Simulation summary

KTiPBr (R3m, #160) by LDA => V/N 22.5 Å^3/atom
Ca$_4$ZnO$_5$ (I4/mmm, #139), uniaxial strain ∥ [001]: -3% by PBE => cell parameter a 3.413 angstrom, unit-cell parameter c 22.78 angstrom, mass per unit volume 3.826 g/cm³, avg. NN distance r$_{NN}$ 2.220 angstrom, minimum first-shell distance around O 2.118 angstrom, maximum first-shell O–neighbour separation r$_{max}$ 2.413 angstrom
chalcopyrite CuAlSe2 (I-42d) by PBE => mass per unit volume 4.616 g/cm³, avg. NN distance r$_{NN}$ 2.436 angstrom, cell parameter a 5.658 angstrom, unit-cell parameter c 11.17 angstrom, average of the 4 shortest interatomic distances from the Al site 2.432 angstrom [expt.: density = 4.7 g/cm³ (chalcopyrite), a = 5.617, c = 10.922 Å (diffraction)]
Hg$_3$S$_2$Se (P3m1, #156) by Stillinger-Weber (force field) => polycrystalline shear modulus in the Voigt-Reuss-Hill approximation 22.19 GPa, isotropic Young's modulus in the Voigt–Reuss–Hill (VRH) scheme 59.52 GPa, elastic constant C$_{11}$ 95.06 GPa, elastic constant C$_{12}$ 48.01 GPa, elastic constant C$_{13}$ 44.28 GPa, elastic constant C$_{33}$ 97.93 GPa
PtGe (P213) by BLYP => V/N 18.5 Å^3/atom [expt.: PtGe (Pnma): volume = 16.14 Å³/atom (diffraction)]
Sr3CuFe2O6 (P4/mmm), -0.8% biaxial strain in the (001) plane by PBEsol => cell parameter a 3.824 angstrom, unit-cell parameter c 10.44 angstrom, mass per unit volume 5.811 g/cm³, avg. NN distance r$_{NN}$ 2.072 angstrom, minimum first-shell distance around O 1.912 angstrom, maximum first-shell O–neighbour separation r$_{max}$ 1.913 angstrom
rock-salt GeC (Fm-3m) by CHGNet 0.3.0 (machine-learned potential) => V/N 10.3 Å^3/atom
Tl2InI3 (Cmmm) by PBEsol => hole eff. mass (directional harmonic avg.) 0.324 m₀
Hf$_3$Al$_3$C$_5$ (P6$_3$/mmc, #194) by r2SCAN => electronic DOS in a window of about ±0.4 eV centered on the Fermi energy 0.076 states/eV per atom
Re$_3$B (Cmcm, #63), uniaxial strain ∥ [100]: -1% by r2SCAN => electronic DOS in a window of about ±0.2 eV centered on the Fermi energy 0.511 states/eV per atom, strain-induced change in total energy 1.708 meV/atom, uniaxial tensile stress (negative in compression) -4.734 GPa
RbNiCl3 (P63/mmc) by rev-vdW-DF2+U (remark: doubtful) => hole eff. mass (directional harmonic avg.) 1.418 m₀
Sn$_2$CGe (Pmn2$_1$, #31), at 1 GPa by PBEsol => cell parameter a 3.866 angstrom, lattice parameter b 7.969 angstrom, unit-cell parameter c 5.480 angstrom, mass per unit volume 6.335 g/cm³, avg. NN distance r$_{NN}$ 2.291 angstrom, minimum first-shell distance around Ge 2.566 angstrom
Ga5AlP6 (R3) by PBE => mass per unit volume 3.722 g/cm³, avg. NN distance r$_{NN}$ 2.381 angstrom, cell parameter a 6.725 angstrom, unit-cell parameter c 19.18 angstrom, average of the 4 shortest interatomic distances from the P site 2.384 angstrom
ordered Ga$_{0.75}$Al$_{0.25}$As (Pmm2, #25), (100)-plane biaxial strain: +2% by PBE => V/N 24.6 Å^3/atom
Rb$_3$BrI$_2$ (P4/mmm, #123) by HSE06@PBE => calculated minimum vertical band gap 4.609 eV
Li2SbNbO6 (R-3) by LDA => V/N 10.2 Å^3/atom
TaSi$_5$C$_6$ (P3m1, #156), (0001)-plane biaxial strain: +3% by LDA => calculated band-gap energy 0.00 eV
Fe$_2$AsO$_5$ (Imma, #74) by CHGNet 0.3.0 (machine-learned potential) (remark: without LO-TO splitting) => highest Γ-point phonon frequency 796 1/cm
rock-salt NaF, at 2 GPa by HSEsol => calculated band-gap energy 8.78 eV [expt.: NaF (Fm-3m) at ambient pressure: band gap = 11.5 eV (approximate)]
marcasite RuP$_2$, uniaxial strain ∥ [100]: +1% by LDA => V/N 14.2 Å^3/atom [expt.: unstrained RuP2 (Pnnm): volume = 14.42 Å³/atom (diffraction)]
ordered ZnS$_{0.5}$Se$_{0.5}$ (P3m1, #156) by PBEsol => V/N 20.8 Å^3/atom
LiBa$_3$VO$_6$ (R$\bar{3}$c, #167) by PBE+U => max. atomic spin moment m$_s$ 0.000 μ_B
Zr$_3$Ge$_3$N$_8$ (C2, #5), (100)-plane biaxial strain: -0.5% by PBEsol => hole eff. mass (directional harmonic avg.) 0.927 m₀, strain-induced change in total energy 0.349 meV/atom, mean in-plane normal stress in the tension-positive convention -0.796 GPa
Ba$_2$TiSnO$_6$ (P4/mmm, #123), (110)-plane biaxial strain: -3% by PBEsol => strain perpendicular to the (110) plane 2.208 %